Simulation summary

W$_3$V (#71), biaxially strained by -0.8% in the (010) plane | SevenNet-l3i5 (machine-learned potential) | volume per atom 15.4 Å³/atom
HfBi$_2$BaO$_6$ (#146) | DFT (r2SCAN) | volume per atom 16.2 Å³/atom
Cd$_2$GeSe$_4$ (#40) | DFT-PBEsol (remark: doubtful: it relaxed to a cell whose proportions differ from the given one's by over 8%) | volume per atom 26.7 Å³/atom
AlGa$_5$N$_2$As$_4$ (#8), uniaxially strained by +3% along [001] | DFT-PBEsol | volume per atom 18.5 Å³/atom
Hg$_2$Be$_3$S$_3$Te$_2$ (#119) | DFT (r2SCAN) | volume per atom 21.9 Å³/atom
Sc$_3$Y$_2$LaO$_9$ (#8) | hybrid DFT (HSE06) | volume per atom 12.9 Å³/atom
germanium-III | DFT (r2SCAN) | volume per atom 20.9 Å³/atom [experimental value: volume 20.45 Å³/atom (diffraction)]
ScMgNO (#57), pressure: 6 GPa | hybrid DFT (HSE06) | volume per atom 11.9 Å³/atom